brownmillerite-type Al₂Ca₂O₅, silver dopant on an aluminum site (6-fold site), 12.5% Ag doping
functional: HISS
remark: doubtful
theoretical width of the largest electronic gap close to EF: 3.330 eV

Al₆As₅Sb (space group R3), tin dopant on an antimony site, 1 in every 4 substituted
functional: HSE06
theoretical width of the largest electronic gap close to EF: 1.778 eV
theoretical energy separation between the highest filled and lowest empty states: 0.000 eV

Al₂Ca₃As₄ (space group C2/c), gallium dopant on an aluminum site, 1 in every 8 substituted
functional: r²SCAN0
theoretical width of the largest electronic gap close to EF: 2.561 eV
theoretical energy separation between the highest filled and lowest empty states: 2.561 eV

SrV3O7 (space group Pmmn), Sn substituting for V (10-fold site), 1 in 12
functional: DD-r²SCANH
theoretical width of the largest electronic gap close to EF: 4.411 eV
theoretical energy separation between the highest filled and lowest empty states: 4.411 eV
total spin moment per cell: 11 Bohr magnetons
maximum local spin moment: 1.046 Bohr magnetons

gurimite (V₂Ba₃O₈)
functional: evGW0@r²SCAN
theoretical width of the largest electronic gap close to EF: 6.868 eV
theoretical energy separation between the highest filled and lowest empty states: 6.868 eV
experimental value: band gap 3.57 eV (powder, UV-vis diffuse reflectance)

HgNaCsS₂ (space group Cmme), lithium dopant on a mercury site, 1 in every 6 substituted
functional: HISS
remark: doubtful: the run may have ended in a false, metastable or unconverged electronic or spin state
theoretical width of the largest electronic gap close to EF: 3.052 eV
theoretical energy separation between the highest filled and lowest empty states: 0.000 eV

ordered Rb₀.₅K₀.₅IO₃ (space group Pm), neutral interstitial hydrogen atom, 30 atoms per supercell
functional: r2SCAN
theoretical width of the largest electronic gap close to EF: 3.079 eV
theoretical energy separation between the highest filled and lowest empty states: 3.079 eV

La3Y2LuO9 (space group P3m1), neutral O vacancy (next to 4 La), 45-atom cell
functional: r2SCAN
theoretical width of the largest electronic gap close to EF: 3.144 eV
theoretical energy separation between the highest filled and lowest empty states: 0.611 eV

HfCu₃Cs₂F₁₂ (space group R3̄m), neutral interstitial fluorine, 36 atoms per supercell
functional: r²SCAN+D3(BJ)
remark: not the ground state
theoretical width of the largest electronic gap close to EF: 2.508 eV
theoretical energy separation between the highest filled and lowest empty states: 0.000 eV

AlGaMgO₄ (space group C2/m), cadmium dopant on a gallium site, 1 in every 6 substituted
functional: EV93
theoretical width of the largest electronic gap close to EF: 3.632 eV
theoretical energy separation between the highest filled and lowest empty states: 0.000 eV

w-BN, arsenic dopant on a nitrogen site, 1 in every 36 substituted
functional: PBE0-1/3
theoretical width of the largest electronic gap close to EF: 6.726 eV
theoretical energy separation between the highest filled and lowest empty states: 6.726 eV
experimental value: undoped BN (h-BN, P63/mmc): band gap 5.97 eV (approximate)

TiCsTe₂ (space group C2/c)
functional: CAM-B3LYP
theoretical width of the largest electronic gap close to EF: 4.868 eV
theoretical energy separation between the highest filled and lowest empty states: 4.868 eV
maximum local spin moment: 1.039 Bohr magnetons

ZrS2I2 (space group C2/m), neutral Zr-on-S antisite (site 1 of 2), 30-atom cell
functional: r²SCAN+D3(BJ)
theoretical width of the largest electronic gap close to EF: 0.773 eV
theoretical energy separation between the highest filled and lowest empty states: 0.350 eV

Zn₄HgMgTe₆ (space group P3m1), gold dopant on a magnesium site, 1 in every 4 substituted
functional: HSE06
remark: doubtful: the run may have ended in a false, metastable or unconverged electronic or spin state
theoretical width of the largest electronic gap close to EF: 1.291 eV
total spin moment per cell: 0.000 Bohr magnetons
maximum local spin moment: 0.044 Bohr magnetons

ordered Hg₀.₂₅Zn₀.₇₅Te (space group R3m), bromine dopant on a tellurium site (site 4 of 4), 1 in every 16 substituted
functional: HSE06
theoretical width of the largest electronic gap close to EF: 0.813 eV
theoretical energy separation between the highest filled and lowest empty states: 0.000 eV

Bi₂Si₂O₇ (space group C2/m), tin dopant on a silicon site, 1 in every 6 substituted
functional: M06-HF
theoretical width of the largest electronic gap close to EF: 9.802 eV
theoretical energy separation between the highest filled and lowest empty states: 9.802 eV

Mg₄CsP₂As (space group P4/mmm)
functional: B1WC
theoretical width of the largest electronic gap close to EF: 1.996 eV
theoretical energy separation between the highest filled and lowest empty states: 1.996 eV

Ge3PO4F3 (space group P1), neutral O vacancy (site 2 of 4), 33-atom cell
functional: r2SCAN
theoretical width of the largest electronic gap close to EF: 3.843 eV
theoretical energy separation between the highest filled and lowest empty states: 3.843 eV

8H-ZnS, rhenium dopant on a zinc site (site 2 of 4), 1 in every 24 substituted
functional: PBEsol
remark: doubtful: the moment doesn't fit the electron count, so bands are partly filled on this k-mesh
theoretical width of the largest electronic gap close to EF: 0.875 eV
theoretical energy separation between the highest filled and lowest empty states: 0.000 eV
experimental value: undoped ZnS (8H, P63mc): band gap 3.83 eV

K3BiO4 (space group P-1), neutral O interstitial, 32-atom cell
functional: HSE06
theoretical width of the largest electronic gap close to EF: 2.682 eV
theoretical energy separation between the highest filled and lowest empty states: 2.682 eV

ScInAl6N8 (space group P3m1)
functional: r²SCAN0
theoretical width of the largest electronic gap close to EF: 3.594 eV
theoretical energy separation between the highest filled and lowest empty states: 3.594 eV

Ga3Al5As8 (space group Pmm2), Hg substituting for Ga (site 1 of 2), 1 in 6
functional: r²SCAN+SOC
theoretical width of the largest electronic gap close to EF: 1.270 eV
theoretical energy separation between the highest filled and lowest empty states: 0.000 eV

Lu2GeSiO7 (space group Cm), neutral O vacancy (site 3 of 5), 33-atom cell
functional: r²SCAN+rVV10
theoretical width of the largest electronic gap close to EF: 4.415 eV
theoretical energy separation between the highest filled and lowest empty states: 4.415 eV

SrZnC2N4 (space group P21/m), neutral C-on-Zn antisite, 32-atom cell
functional: rVV10
theoretical width of the largest electronic gap close to EF: 1.895 eV
theoretical energy separation between the highest filled and lowest empty states: 1.895 eV